DFT results

Q: What does PET-OMat-S+D3(BJ) (machine-learned potential) give for niobium monoarsenide (space group I4<sub>1</sub>md) (+3.38% shear strain between [001] and [110])?
A: The energy relative to the unstrained cell is 6.339 meV/atom and the shear stress is 3.409 GPa.

Q: What does PET-OMat-S (machine-learned potential) give for HfCr<sub>3</sub>N<sub>2</sub> (space group P4mm)?
A: The shear modulus (Hill average) is 119.1 GPa, the Young's modulus (Hill average) is 301.6 GPa, the elastic constant C11 is 377.0 GPa, the elastic constant C12 is 177.1 GPa, the elastic constant C13 is 107.2 GPa and the elastic constant C33 is 399.8 GPa.

Task: estimate the DFT-LDA result for Hf<sub>2</sub>CrSi<sub>2</sub> (space group C2/m) (spins ferromagnetic).
Answer: density of states within about 0.4 eV of the Fermi level 0.736 states/eV per atom, spin polarisation near the Fermi level 4.30 % and largest spin moment on one atom 0.763 μB

Q: What does r2SCAN+rVV10 give for V2O5 (space group I4/mmm)?
A: The electron effective mass is 0.94 electron masses.

Q: What does MACE-MPA-0 (machine-learned potential) give for Nb2Cr3Ru (space group R-3m) (remark: without LO-TO splitting)?
A: The highest zone-center phonon is 283 cm⁻¹.

Q: What does HSE06 hybrid DFT give for zinc molybdenum oxide (space group C2/c)?
A: The calculated band gap is 4.08 eV.
Experimentally, ZnMoO4 (P2/c) has a band gap of 3.17 eV (powder, diffuse reflectance).

Q: What does TPSS give for CrIr3 (space group Pm-3m) (+0.75% uniaxial strain along [111])?
A: The density of states within about 0.2 eV of the Fermi level is 0.712 states/eV per atom, the mean Fermi velocity is 5.740 10⁵ m/s, the spin polarisation near the Fermi level is 42.25 %, the largest spin moment on one atom is 1.845 μB, the energy relative to the unstrained cell is 1.535 meV/atom and the uniaxial stress, positive in tension is 4.824 GPa.

Task: estimate the DFT-LDA result for Sc<sub>2</sub>SeTe<sub>2</sub> (space group R-3m).
Answer: volume 25.0 Å³ per atom

Task: estimate the rigid-ion Morse (force field) result for zirconium orthogermanate (space group I4<sub>1</sub>/a) (+2.25% shear strain between [100] and [001]).
Answer: energy relative to the unstrained cell 1.488 meV/atom and shear stress 2.003 GPa

Task: estimate the r2SCAN meta-GGA result for MnGe<sub>7</sub>SeTe<sub>7</sub> (space group Cm).
Answer: electron effective mass 0.22 electron masses

Task: estimate the rigid-ion Morse (force field) result for ordered CaZr<sub>0.5</sub>Ti<sub>0.5</sub>O<sub>3</sub> (space group P4/mmm).
Answer: lowest optical phonon at the zone centre (negative if imaginary) -36.34 cm⁻¹

Task: estimate the evGW@r2SCAN result for CdTeMoO<sub>6</sub> (space group P2<sub>1</sub>2<sub>1</sub>2) (on the lattice of CoTeMoO6).
Answer: calculated smallest direct gap 5.139 eV
In experiments on unstrained CdTeMoO6 (tetragonal, P-421m), the band gap is 3.59 eV.

Q: What does DFT (PBEsol) give for Cd<sub>2</sub>SnSSe<sub>2</sub> (space group P-3m1)?
A: The formation energy is -0.47 eV per atom.

Task: estimate the evGW0@PBEsol result for ScSiO (space group R-3m).
Answer: onset of strong absorption (10 per μm) 2.035 eV, reflectance at 589 nm 39.16 %, refractive index at 589 nm 4.218, extinction coefficient at 589 nm 0.710, refractive index at 193 nm 1.741 and extinction coefficient at 193 nm 1.859

Q: What does PBEsol+DMFT give for TaNi<sub>2</sub>Al<sub>3</sub> (space group P4/mmm)?
A: The largest lasting moment of a d shell in the paramagnet is 0.045 μB, the largest instantaneous moment of a d shell is 0.926 μB and the mass enhancement of the quasiparticles is 1.095.

Q: What does DFT-LDA give for cesium tetrabromomanganate (space group I4/mmm) (remark: not the ground state)?
A: The electron effective mass is 1.30 electron masses.